Calculated properties

DFT (r2SCAN) gives Ca3GeN (Pm-3m) (spin-restricted) an atomic volume of 22 Å3/atom. In experiments on Ca3GeN (Pm-3m), the volume is 21.53 Å³/atom (diffraction).
a hybrid's calculation of manganese's light (HSE06 ΔSCF on r²SCAN+U's structure, scaled to measurement) predicts that Li2Mg2Si4O11 (P-1) has an E_em(Mn²⁺) of 1.796 eV.
DFT (r2SCAN) predicts that L12 Mn3Ge (Pm-3m) has a shear modulus of 68 GPa and a Young's modulus (Y) of 160 GPa.
DFT (r2SCAN) gives CaCu6Si2 (P4/mmm) a DFT-r2SCAN adsorption energy of atomic sulfur of -2.00 eV.
DFT (r2SCAN) predicts that Pd12Au6Sn(0001) (R-3) has a r2SCAN-calculated energy of nondissociative adsorption of H2O of -0.43 eV.
DD-RSH-CAM with spin-orbit coupling predicts that fersmite (calcium metaniobate) has a computed excess of the smallest direct bandgap over the fundamental bandgap at the DD-RSH-CAM level of 0.06 eV.
DFT (r2SCAN) gives Cu2HgGeTe2S2 (Fmm2) a magnetic moment of 0.0 Bohr magnetons per atom.
DFT (r2SCAN) predicts that K2MgZnF6 (Fm-3m) has a formation enthalpy of -3.2 eV/atom.